GGA-PBEsol run on (001)-oriented Pt₄Rh₃Cr₂ surface (space group No. 12), 7.6 Å slab (remark: not the ground state) finished: magnetic moment = 0.3 Bohr magnetons per atom
DFT-LDA run on Mn₃N₂ (space group No. 167) finished: magnetic moment = 1.0 Bohr magnetons per atom
r2SCAN meta-GGA run on Cu₂Co₃Ru₃ (space group No. 25) finished: magnetic moment = 1.0 Bohr magnetons per atom
GGA-PBEsol run on CrMgO₃ (space group No. 148) finished: magnetic moment = 0.4 Bohr magnetons per atom
GGA-PBEsol run on CoMn₃Si (space group No. 198) finished: magnetic moment = 0.7 Bohr magnetons per atom
HSE06 hybrid DFT run on Rh3Ni (space group Fmmm) finished: magnetic moment = 0.5 Bohr magnetons per atom
GGA-PBEsol run on (110)-oriented Cd₂AgCe surface (space group No. 225), 5.0 Å slab finished: magnetic moment = 0.3 Bohr magnetons per atom
r2SCAN meta-GGA run on (010)-oriented GaPt₃Fe surface (space group No. 15), 14.5 Å slab finished: magnetic moment = 0.8 Bohr magnetons per atom
HSE06 hybrid DFT run on (010)-oriented Cu₄NiCo surface (space group No. 8), 6.1 Å slab finished: magnetic moment = 0.5 Bohr magnetons per atom
GGA-PBEsol run on (11-20)-oriented Pt₂CoRh surface (space group No. 166), 5.4 Å slab finished: magnetic moment = 0.7 Bohr magnetons per atom
HSE06 hybrid DFT run on (101)-oriented Cu₅Ni₄ surface (space group No. 139), 9.5 Å slab (remark: doubtful: the cells may be in different spin or electronic states, so their differences needn't come from the stated change) finished: magnetic moment = 0.4 Bohr magnetons per atom
r2SCAN meta-GGA run on Mn₅Ge₃ (space group No. 229) finished: magnetic moment = 2.2 Bohr magnetons per atom [measured: Mn5Ge3 (P63/mcm): net moment 1.62 μB/atom (on a bulk sample)]
WC run on (001)-oriented Zn₂Fe surface (space group No. 63), 10.5 Å slab finished: magnetic moment = 0.8 Bohr magnetons per atom
GGA-PBEsol run on Cu₂Ba₃O₅, film with its surfaces parallel to the (010) planes, ca. 8 Å thick, in the ordered crystal's own setting, outermost Ba sites occupied by Sr finished: magnetic moment = 0.1 Bohr magnetons per atom
GGA-PBEsol run on (110)-oriented AlVO₃ surface (space group No. 11), 10.4 Å slab (remark: not the ground state) finished: magnetic moment = 0.4 Bohr magnetons per atom
GGA-PBEsol run on (100)-oriented MnMg₂Se₃ surface (space group No. 44), 4.2 Å slab (remark: not the ground state) finished: magnetic moment = 0.8 Bohr magnetons per atom
GGA-PBEsol run on CoAl₃Mo₂Ti₆ (space group No. 65) finished: magnetic moment = 0.0 Bohr magnetons per atom
HSEsol run on CrSeBr (space group No. 156), 2D sheet, 3L finished: magnetic moment = 1.0 Bohr magnetons per atom
r2SCAN meta-GGA run on MoTiV₂O₈ (space group No. 35) finished: magnetic moment = 0.3 Bohr magnetons per atom
r2SCAN meta-GGA run on ordered Hf₀.₅Ti₀.₅MoWO₉ (space group No. 107) (remark: doubtful: two programs disagree under PBEsol) finished: magnetic moment = 0.2 Bohr magnetons per atom
HSE06 hybrid DFT run on (110)-oriented CuCo₃ surface (space group No. 123), 5.2 Å slab (remark: doubtful: the cells may be in different spin or electronic states, so their differences needn't come from the stated change) finished: magnetic moment = 1.5 Bohr magnetons per atom
r2SCAN meta-GGA run on ZrNb4Mn5 (space group P4/mmm), (101) surface, 9.0 Å film finished: magnetic moment = 0.5 Bohr magnetons per atom
EV93 run on V₂CuO₆ (space group No. 2) finished: magnetic moment = 0.1 Bohr magnetons per atom
GGA-PBEsol run on ZnCo₃ (space group No. 187) finished: magnetic moment = 1.0 Bohr magnetons per atom
r2SCAN meta-GGA run on NbHf₂TiO₈ (space group No. 65) finished: magnetic moment = 0.1 Bohr magnetons per atom
mBEEF run on MnGeTe₃ (space group No. 148), 2D sheet, 1 monolayer finished: magnetic moment = 0.8 Bohr magnetons per atom
GGA-PBEsol run on (110)-oriented FeMnAs surface (space group No. 216), 5.7 Å slab (remark: doubtful) finished: magnetic moment = 0.6 Bohr magnetons per atom
DFT-LDA run on (110)-oriented GaIrFeTi surface (space group No. 216), 10.5 Å slab finished: magnetic moment = 0.2 Bohr magnetons per atom
BEEF-vdW run on PuLaBr₆ (space group No. 147) finished: magnetic moment = 0.6 Bohr magnetons per atom
r2SCAN meta-GGA run on RhSrF₆ (space group No. 166) finished: magnetic moment = 0.1 Bohr magnetons per atom
GGA-PBEsol run on Co₄Cr₃Mn₅Ge₄ (space group No. 215) (remark: doubtful) finished: magnetic moment = 0.6 Bohr magnetons per atom
GGA-PBEsol run on Fe2AlSi (space group P4/mmm), (110) surface, 7.9 Å film finished: magnetic moment = 0.4 Bohr magnetons per atom